In₄YSc₃N₈ (space group No. 156) ((112̄0) plane strained biaxially by -3%) was studied in r²SCAN, where its volume equals 15.0 Å³ per atom.
Within GGA-PBEsol, RhAl₅ (space group No. 38) (uniaxial strain ∥ [010]: +1.5%) is found to have a volume of 15.2 Å³ per atom.
Within r²SCAN, CuH₂N (space group No. 82) (under 2 GPa pressure) is found to have a volume of 9.7 Å³ per atom.
ordered PbS₀.₅Se₀.₅ (space group No. 129) ((001) plane strained biaxially by -1.5%) was studied in GGA-PBEsol, where its volume equals 26.4 Å³ per atom.
AgInAsCl (space group No. 156) ((0001) plane strained biaxially by -2%) was studied in BLYP, where its volume equals 30.4 Å³ per atom.
ordered Al₀.₅In₀.₅ (space group No. 123) (uniaxial strain ∥ [001]: +4.5%) was studied in LDA, where its volume equals 20.6 Å³ per atom.
WMoO4 (space group Cm) (at 4.5 GPa) was studied in PET-OMat-S+D3(BJ) (machine-learned potential), where its volume equals 11.0 Å³ per atom.
A15 Nb3Ge (space group Pm-3n) was studied in PET-MAD-S 1.6 (machine-learned potential), where its volume equals 17.2 Å³ per atom. Experiment gives Nb3Ge (Pm-3n) a volume of 17.25 Å³/atom (diffraction).
Within GGA-PBEsol, ordered Zr₀.₂₅Ti₀.₇₅Si₀.₇₅Ge₀.₂₅ (space group No. 6) ((001) plane strained biaxially by +2.4%) is found to have a volume of 15.9 Å³ per atom.
ordered In₀.₅Al₀.₅Sb (space group No. 115) (uniaxial strain ∥ [100]: +0.5%) was studied in PET-MAD-S 1.6 (machine-learned potential), where its volume equals 32.2 Å³ per atom.
Within EAM (force field), CoPtPdNi (space group No. 6) is found to have a volume of 12.9 Å³ per atom.
GaAlO₃ (space group No. 160) ((112̄0) plane strained biaxially by +1.6%) was studied in GGA-PBEsol, where its volume equals 9.8 Å³ per atom.
Within LDA, rock-salt PbSe is found to have a volume of 27.4 Å³ per atom. When it is measured, the volume is 28.67 Å³/atom (298 K, diffraction).
Within GGA-PBE, LaNi₂P₂ (space group No. 139) (uniaxial strain ∥ [110]: -1%) is found to have a volume of 15.5 Å³ per atom. In the lab, unstrained LaNi2P2 (I4/mmm) shows a volume of 15.47 Å³/atom (diffraction).
Within r2SCAN+D3(BJ), ordered Ga₀.₆₂₅Al₀.₃₇₅Se (space group No. 156) ((0001) plane strained biaxially by +1%) is found to have a volume of 25.0 Å³ per atom.
ZrSiC₂ (space group No. 156) was studied in PET-MAD-S 1.6 (machine-learned potential), where its volume equals 13.4 Å³ per atom.
ordered Ta₀.₂₅Nb₀.₇₅P (space group No. 25) was studied in MACE-MPA-0 (machine-learned potential), where its volume equals 15.5 Å³ per atom.
Bi₃AlO₆ (space group No. 44) was studied in GGA-PBEsol, where its volume equals 14.4 Å³ per atom.
ordered Hf₀.₅Zr₀.₂₅Ti₀.₂₅O₂ (space group No. 25) was studied in LDA, where its volume equals 10.4 Å³ per atom.
Within GGA-PBEsol, LaScO₃ (space group No. 10) is found to have a volume of 13.7 Å³ per atom. Experiment gives LaScO3 (Pnma) a volume of 13.31 Å³/atom (diffraction).
Within GGA-PBEsol, Pt₂ZnSn (space group No. 216) (under 12 GPa pressure) is found to have a volume of 15.3 Å³ per atom.
KYCr2O6 (space group P4/mmm) was studied in PET-OMat-S (machine-learned potential), where its volume equals 11.3 Å³ per atom.
Within GGA-PBE, hcp Hf is found to have a volume of 22.5 Å³ per atom. Experimentally, Hf (P63/mmc) has a volume of 22.38 Å³/atom (diffraction).
D022 TiAl₃ was studied in GGA-PBEsol, where its volume equals 15.6 Å³ per atom.
Within LDA, MnZnSb₂O₇ (space group No. 5) (uniaxial strain ∥ [010]: -1.6%) is found to have a volume of 13.6 Å³ per atom.
Sr₂Sn₂O₅Te (space group No. 97) (under 2 GPa pressure) was studied in GGA-PBEsol, where its volume equals 16.2 Å³ per atom.
ZnTe (space group No. 216) was studied in SevenNet-l3i5 (machine-learned potential), where its volume equals 29.6 Å³ per atom. As measured, it has a volume of 28.22 Å³/atom (diffraction).
ordered Sn₀.₅Si₀.₅O₂ (space group No. 14) (uniaxial strain ∥ [100]: +2%) was studied in GGA-PBEsol, where its volume equals 9.9 Å³ per atom.
4H-SiC (input structure: variant 1 in space group P63mc) was studied in GGA-PBE, where its volume equals 10.5 Å³ per atom. As measured, SiC (R3m) has a volume of 10.35 Å³/atom (diffraction).
Within LDA, K₂TaF₄Cl₂ (space group No. 123) (remark: doubtful: it relaxed to a cell whose proportions differ from the given one's by over 8%) is found to have a volume of 19.5 Å³ per atom.
Within LDA, HfZrS2Se2 (space group P3m1) is found to have a volume of 22.2 Å³ per atom.
CaGa₂As₂ (space group No. 166) (uniaxial strain ∥ [112̄0]: -1%) was studied in PET-OMAD-S (machine-learned potential), where its volume equals 22.5 Å³ per atom.